DFT results

Compound & Symmetry & Case & Functional & Remark & Result & measured \\
\hline
FeNi$_{3}$ & I4/mmm, #139 & Zn$_{Fe}$ defect, doped with 20% zinc & LDA (VWN) & - & DOS within ~0.4 eV of E$_{F}$ 1.097 states/eV per atom; DOS spin polarization near E$_{F}$ -49.53 %; net spin magnetisation per cell 18.96 Bohr magnetons; maximum site-projected spin moment 2.728 Bohr magnetons & - \\
zinc blende AsIn & F$\bar{4}$3m, #216 & V$_{In}^{×}$ defect, supercell size: 32 atoms & HSE06+D3(BJ) & doubtful & net spin magnetisation per cell 3 Bohr magnetons & - \\
MnP-type AsMo & - & - & PBEsol & - & volume 15.9 Å³ per atom & - \\
(010)-oriented AlAs$_{2}$In$_{2}$Sb surface & Imm2, #44 & film thickness 8.6 Å & PBE & doubtful: it includes the strain energy of another functional's geometry & surface energy γ 0.51 J/m2 & - \\
ordered AlSb$_{0.5}$As$_{0.5}$ & P$\bar{4}$m2, #115 & V$_{Al}^{×}$ defect, supercell size: 32 atoms & PBE & - & average outward relaxation of the first-neighbor shell around the defect -0.259 Å; greatest distance moved by any host atom 0.478 Å & - \\
ordered NiGe$_{0.5}$Si$_{0.5}$ & Pmc2$_{1}$, #26 & - & MACE-MPA-0 (machine-learned potential) & - & ΔH$_{f}$ -0.39 eV atom⁻¹ & - \\
ordered W$_{0.5}$Mo$_{0.5}$Se$_{2}$ & P$\bar{6}$m2, #187 & vanadium-on-molybdenum substitution, -1.2% biaxial strain in the (0001) plane, 1/4 doping & PBE+D3(BJ) & - & a-axis lattice constant 3.240 Å; c-axis lattice parameter 12.70 Å; mean dopant–neighbour distance over the 6 closest atoms 2.470 Å; relative change in volume per atom -0.974 % & - \\
(110)-oriented ordered Cs$_{0.5}$Na$_{0.5}$Au surface & P4/mmm, #123 & film thickness 8.3 Å & PBE & - & average distance from each atom to its closest neighbor 3.165 Å; vertical distance between the film's topmost and bottommost nuclei 6.359 Å; shortest interatomic distance 2.944 Å & - \\
In5P3As2 & Imm2 & - & PET-OMat-S (machine-learned potential) & - & bulk elastic modulus 53 GPa & - \\
ferroelectric orthorhombic HfO$_{2}$ & - & - & HSE06 & - & calculated E$_{gap}$ 5.99 eV & HfO2 (phase not stated): band gap 5.78 eV \\
(11$\bar{2}$0)-oriented C$_{2}$Si surface & P$\bar{3}$m1, #164 & film thickness 7.3 Å & RPBE & - & work function φ 4.76 eV & - \\
AlGaO$_{3}$ & R3c, #161 & V$_{Al}^{×}$ defect, 40-site supercell, all Δμ = 0 relative to the elemental phases & SevenNet-l3i5 (machine-learned potential) & - & formation energy 11.65 eV & - \\
S$_{2}$Se$_{2}$WZr & P3m1, #156 & Cl$_{S}$ defect (next to 3 Zr), doped with 12.5% chlorine & optB88-vdW & doubtful & DOS within ~0.4 eV of E$_{F}$ 0.298 states/eV per atom & - \\
(100)-oriented chalcostibite CuS$_{2}$Sb surface & Pnma, #62 & film thickness 15.0 Å & HSE06 & - & calculated lowest direct bandgap 1.281 eV & bulk CuS2Sb (Pnma): smallest direct gap 1.45 eV (powder, diffuse reflectance) \\
IPZr & - & Te$_{I}$ defect in a sheet, doped with 25% tellurium & PBE & doubtful & work function φ 6.31 eV & - \\
(001)-oriented rock salt MgO surface & - & film thickness 10.6 Å & vdW-DF & - & EA 1.44 eV & MgO (Fm-3m): electron affinity 0.85 eV \\